Compound  Space group  Method  Volume [Å³ per atom]  expt.
CsMgInF6  Imma, no. 74  r²SCAN  16.8  -
SrAc3Fe4O12  Amm2, no. 38  r²SCAN+U  12.4  -
SrZn3As3  P63/m  r²SCAN+rVV10  24.5  -
Tl2ZrBr2Cl4  C2/m  r²SCAN+rVV10  28.8  -
Ta2Ga3  C2/m, no. 12  r²SCAN  16.3  -
InAlWO6  P-31c, no. 163  r²SCAN  11.0  -
Sr3NF3  Pm-3m, no. 221  r²SCAN  19.4  -
Ac2SnS5  Pbam  r²SCAN  24.5  -
RbK3Pd2As2  Pm, no. 6  r²SCAN+rVV10  27.9  -
ordered RhSn0.5Ge0.5  Pmmn, no. 59  r²SCAN  17.2  -
C16H16N2O5S  P-1, no. 2  r²SCAN+rVV10  9.3  -
CsNpGe2Br8  R-3, no. 148  r²SCAN+rVV10  35.3  -
Sc4Pb2N  I4/mmm, no. 139  r²SCAN  20.9  -
LaGdZr2O7  Imma  r²SCAN  13.9  -
C4H16Cl2CuN4O8  P-1, no. 2  r²SCAN+U+rVV10  8.8  volume = 9.48 Å³/atom (293 K, diffraction)
neptunium pentoxide  P2/c, no. 13  r²SCAN+U  16.3  -
PdGa5  I4/mcm, no. 140  r²SCAN  17.1  volume = 17.33 Å³/atom (diffraction)
CsNaCdCl4  P2_1/m, no. 11  r²SCAN+rVV10  30.4  -
BaNdNpO6  P-31c, no. 163  r²SCAN  18.3  -
Cu2ScSe3  C2/m  r²SCAN  21.0  -
RbTbP4O12  P21/c  r²SCAN  13.4  volume = 13.44 Å³/atom (298 K, diffraction)
Ag9Au2Zn  P4/mmm, no. 123  r²SCAN  17.0  -
Ti5Zn4Ga  P4/mmm, no. 123  r²SCAN  15.4  -
Sc2N  I4_1/amd, no. 141  r²SCAN  16.0  -